Crystal  Space group  System  Functional  Remark  Result  measured
TaTiSiGe  Pmmm  -  DFT (PBEsol)  -  longest center-to-vertex distance in the Si coordination polyhedron 3.004 Å  -
VMoO5 (vanadium molybdenum oxide)  Amm2  -  DFT (PBEsol)  doubtful: it includes the strain energy of another functional's geometry  E_f -2.14 eV per atom  -
PbTi2VO7 (lead titanium vanadium oxide)  P2_1/m  -  PBE+U  -  E_f -2.88 eV per atom  -
MnFe2Ge  Fm-3m  -  DFT (PBE)  -  density of states N(E) averaged over approximately E_F ± 0.2 eV 1.043 states/eV per atom; Fermi-surface average of v_F 1.338 10⁵ m/s; DOS spin polarization near E_F 94.11 %; maximum site-projected spin moment 2.616 μB  -
Li2MgPbGe2 (lithium magnesium lead germanide)  R3m  -  DFT (PBE)  -  density of states N(E) averaged over approximately E_F ± 0.2 eV 0.215 states/eV per atom  -
In4GaScN6 (indium gallium scandium nitride)  Cm  -  DFT (PBEsol)  -  calculated energy gap 0.93 eV  -
Tl2CO  P3m1  -  DFT (PBE)  -  E_f 0.56 eV per atom  -
Mn2YGe2C  P4/mmm  magnetic ordering: ferromagnetic  RPBE  -  net spin moment 0.23 μB/atom  -
HfZrMoSe6 (hafnium zirconium molybdenum selenide)  -  sheet  DFT (PBE)  -  density of states N(E) averaged over approximately E_F ± 0.2 eV 0.396 states/eV per atom; DOS spin polarization near E_F 55.47 %; maximum site-projected spin moment 1.487 μB  -
ZrNb5C6  C2/m  -  PW91  -  volume per atom 11.6 Å³ per atom  -
NaLiCu2Te2 (sodium lithium copper telluride)  P-3m1  -  DFT (PBE)  -  E_f -0.51 eV per atom  -
BaHfFe2Si2 (barium hafnium iron silicide)  P4mm  -  r2SCAN+rVV10  doubtful: it includes the strain energy of another functional's geometry  E_f -0.23 eV per atom  -
InGaMgO4  R3m  +3% biaxial strain in the (0001) plane  DFT (PBEsol)  without LO-TO splitting  highest-frequency Γ mode without LO–TO splitting 645 cm-1  -
FeNi5O6 (iron nickel oxide)  C2/m  -  SevenNet-0 (machine-learned potential)  not the ground state  polycrystalline shear modulus in the Voigt-Reuss-Hill approximation 71.93 GPa; E_VRH 182.4 GPa  -
MnP-type FeAs  -  -  DFT (PBEsol)  doubtful  density of states N(E) averaged over approximately E_F ± 0.2 eV 0.336 states/eV per atom  -
PbCr2O4 (lead chromium oxide)  Ama2  -  PBE+U  -  volume per atom 16.7 Å³ per atom  -
WSTe  P-3m1  P-3m1 site ordering, fraction of unlike pairs = 15%  DFT-LDA  doubtful: it includes the strain energy of another functional's geometry  energy relative to the P-3m1 ordering with 10% unlike pairs 6.754 meV atom⁻¹  -
VPt2Si3 (vanadium platinum silicide)  Pmc2_1  biaxial ε_∥ = +1%, (001) plane  DFT (r2SCAN)  -  density of states N(E) averaged over approximately E_F ± 0.4 eV 0.316 states/eV per atom; strain energy per atom 3.311 meV atom⁻¹; mean in-plane stress (negative in compression) 3.609 GPa  -
Ga5SbAs6  Pmm2  -  DFT (PBEsol)  -  E_f -0.14 eV per atom  -
Cd3S2Se  P3m1  biaxial ε_∥ = -3%, (0001) plane  GW (G0W0@PBE)  -  calculated direct gap E_g,dir 1.168 eV  -
rocksalt NbC  Fm-3m  -  DFT (PBE)  -  total DOS at the Fermi energy 0.376 states/eV per atom; Fermi-surface average of v_F 7.993 10⁵ m/s  -
rock-salt GaN  Fm-3m  +0.8% uniaxial strain along [111]  DFT (PBE)  -  strain energy per atom 0.895 meV atom⁻¹; stress along the uniaxial loading direction (positive for tension) 3.686 GPa  -
SnSi2Ge3  P3m1  -1.5% uniaxial strain along [1-100]  MACE-MPA-0 (machine-learned potential)  -  strain energy per atom 1.498 meV atom⁻¹; stress along the uniaxial loading direction (positive for tension) -1.318 GPa  -
cubic BaTiO3  Pm-3m  -  DFT (PBEsol)  -  polycrystalline shear modulus in the Voigt-Reuss-Hill approximation 116.5 GPa; E_VRH 287.1 GPa; relative energy E_rel (reference: Pm structure) 3.65 meV atom⁻¹; Hill-averaged Poisson ratio 0.233; longitudinal sound speed in the polycrystalline material 7.356 km s⁻¹  Young's modulus 120 GPa (cubic, ceramic, above Tc); BaTiO3 (P4mm): shear modulus 38 GPa (ceramic, 298 K, about 99% dense, ultrasonic), Poisson's ratio 0.3 (ceramic, poled, 5.55 g/cm3), longitudinal speed of sound 5.5 km/s
CuPt-ordered AlGaAs2  -  external pressure of 1 GPa  GFN1-xTB (tight binding)  without LO-TO splitting  highest-frequency Γ mode without LO–TO splitting 332 cm-1  -
w-BN  P63mc  -  DFT (PBEsol)  without LO-TO splitting  highest-frequency Γ mode without LO–TO splitting 1119 cm-1  BN (hexagonal, AA' stacking, P63/mmc): highest zone-centre phonon 1367 cm⁻¹ (infrared spectroscopy)
WMo2ReS8 (tungsten molybdenum rhenium sulfide)  P3m1  biaxial ε_∥ = +2%, (0001) plane  PBE+D3(BJ)  -  net spin moment 0.05 μB/atom  -
Cd4HgS5  Imm2  +3% biaxial strain in the (001) plane  DFT (PBEsol)  -  harmonic average of the effective mass of holes over crystal directions 0.186 m_0; strain energy per atom 6.176 meV atom⁻¹; mean in-plane stress (negative in compression) 1.310 GPa  -
Mn3FeSi4 (manganese iron silicide)  R3  -  DFT-LDA  -  lattice parameter a 6.255 Å; c-axis lattice parameter 7.625 Å; volumetric mass density 6.420 g/cm^3; mean nearest-neighbour distance 2.244 Å; min. Mn–1NN distance 2.251 Å; longest center-to-vertex distance in the Mn coordination polyhedron 2.724 Å  -
ZnHgI4  P-4m2  +2.4% biaxial strain in the (001) plane  HSE06@PBE  -  calculated energy gap 2.40 eV  -
Pb2ZrTiO6  I4mm  -2.4% biaxial strain in the (001) plane, other dimensions held  DFT (r2SCAN)  -  strain energy per atom 19.60 meV atom⁻¹; mean in-plane stress (negative in compression) -9.749 GPa  -
Cd2SeTe  P-4m2  biaxial ε_∥ = +3%, (001) plane  Stillinger-Weber (force field)  -  volume per atom 31.7 Å³ per atom  -